DFT results

formula; space group; system; method; remark; result; experiment
vanadium disulfide; -; two-dimensional (2D) nanosheet; GGA-PBEsol; doubtful; "density of states within about 0.2 eV of the Fermi energy 0.785 states/eV per atom; largest local magnetic moment (spin contribution) 0.001 μB"; -
YHfN2; P4/mmm; on the lattice of LaHfN2; SCAN; -; "density of states within about 0.2 eV of the Fermi energy 0.227 states/eV per atom; mean Fermi velocity ⟨vF⟩ 8.694 10⁵ m/s"; -
TaNbWC3; P3m1; -; DFT-LDA; doubtful: the k-mesh, or the interpolation on it, may be too coarse; density of states within about 0.2 eV of the Fermi energy 0.385 states/eV per atom; -
NbMoSe4; P-6m2; -; DFT-LDA; -; density of states within about 0.2 eV of the Fermi energy 0.472 states/eV per atom; -
CTa2; P-3m1; on the lattice of CV2; r²SCAN; -; "density of states within about 0.2 eV of the Fermi energy 0.304 states/eV per atom; mean Fermi velocity ⟨vF⟩ 5.301 10⁵ m/s"; -
Pt; Fm-3m; -; rVV10; -; "density of states within about 0.2 eV of the Fermi energy 2.002 states/eV per atom; mean Fermi velocity ⟨vF⟩ 3.855 10⁵ m/s; G_VRH 47.21 GPa; Young's modulus (Voigt–Reuss–Hill average) 132.4 GPa; elastic tensor component C11 276.1 GPa; elastic tensor component C12 200.8 GPa"; shear modulus 60.8 GPa (fcc (A1)), Young's modulus 173 GPa (fcc, 293 K), C11 346.7 GPa (cubic, single crystal), C12 250.7 GPa (fcc, 298 K)
TiP; P63/mmc; -; DFT-LDA; -; "density of states within about 0.2 eV of the Fermi energy 0.735 states/eV per atom; mean Fermi velocity ⟨vF⟩ 3.354 10⁵ m/s"; -
SrCaScIrO6; F-43m; -; vdW-DF2; -; "density of states within about 0.2 eV of the Fermi energy 0.568 states/eV per atom; largest local magnetic moment (spin contribution) 0.002 μB"; -
hexagonal tantalum diboride; -; -; r²SCAN; -; "density of states within about 0.2 eV of the Fermi energy 0.321 states/eV per atom; mean Fermi velocity ⟨vF⟩ 9.067 10⁵ m/s"; -
SnWS2Te2; P3m1; -; DFT-LDA; -; density of states within about 0.2 eV of the Fermi energy 0.564 states/eV per atom; -
Mg2Sn; Fm-3m; on the lattice of Mg2Pb; GGA-PBEsol; -; density of states within about 0.2 eV of the Fermi energy 0.101 states/eV per atom; -
A7 antimony; -; +2.4% biaxial strain in the (0001) plane, other dimensions held; GGA-PBE; doubtful: the k-mesh, or the interpolation on it, may be too coarse; density of states within about 0.2 eV of the Fermi energy 0.067 states/eV per atom; -
CoNiAl2; Cmmm; -; GGA-PBE; -; density of states within about 0.2 eV of the Fermi energy 0.663 states/eV per atom; -
SrFeO2; P4/mmm; -; DFT-LDA; -; "density of states within about 0.2 eV of the Fermi energy 0.445 states/eV per atom; mean Fermi velocity ⟨vF⟩ 3.890 10⁵ m/s; degree of spin polarisation around EF -52.02 %; largest local magnetic moment (spin contribution) 2.150 μB"; ordered moment 3.6 μB (for Fe, 10 K, neutron powder diffraction)
gallium-I; -; +2.4% uniaxial strain along [010]; GGA-PBE; -; density of states within about 0.2 eV of the Fermi energy 0.204 states/eV per atom; -
cobalt(II) selenide; P6_3/mmc; +1.5% uniaxial strain along [0001]; r²SCAN; -; density of states within about 0.2 eV of the Fermi energy 0.793 states/eV per atom; -
LiRh2As; Fm-3m; at 6 GPa; optB88-vdW; -; "density of states within about 0.2 eV of the Fermi energy 0.572 states/eV per atom; mean Fermi velocity ⟨vF⟩ 2.751 10⁵ m/s"; -
BaMg2Pb2; P4/nmm; +0.75% biaxial strain in the (001) plane; AM05; doubtful; density of states within about 0.2 eV of the Fermi energy 0.265 states/eV per atom; -
Li4Mg; C2/m; -1.5% biaxial strain in the (001) plane; rev-vdW-DF2; -; "density of states within about 0.2 eV of the Fermi energy 0.478 states/eV per atom; total energy per atom referenced to zero strain 1.023 meV per atom; average in-plane stress (tensile positive) -0.510 GPa"; -
Ir2PtNiSi4; Pm; -3% biaxial strain in the (100) plane; AM05; -; "density of states within about 0.2 eV of the Fermi energy 0.269 states/eV per atom; total energy per atom referenced to zero strain 30.83 meV per atom; average in-plane stress (tensile positive) -11.99 GPa"; -
RbCuAlN2; P-4m2; -0.5% biaxial strain in the (001) plane; GGA-PBE; -; "density of states within about 0.2 eV of the Fermi energy 0.493 states/eV per atom; degree of spin polarisation around EF 27.91 %; largest local magnetic moment (spin contribution) 0.292 μB; total energy per atom referenced to zero strain 0.500 meV per atom"; -
Al4N3P; P3m1; -; DFT-LDA; -; density of states within about 0.2 eV of the Fermi energy 0.073 states/eV per atom; -
B2 AuMg; Pm-3m; -; BLYP; -; "density of states within about 0.2 eV of the Fermi energy 0.285 states/eV per atom; G_VRH 34.96 GPa; Young's modulus (Voigt–Reuss–Hill average) 92.22 GPa; elastic tensor component C11 114.5 GPa; elastic tensor component C12 69.90 GPa; elastic tensor component C44 47.24 GPa"; -
TiTaC2; P4/mmm; -1% uniaxial strain along [100]; r²SCAN; -; "density of states within about 0.2 eV of the Fermi energy 0.280 states/eV per atom; mean Fermi velocity ⟨vF⟩ 7.292 10⁵ m/s; total energy per atom referenced to zero strain 1.826 meV per atom; σ (uniaxial, tension positive) -5.485 GPa"; -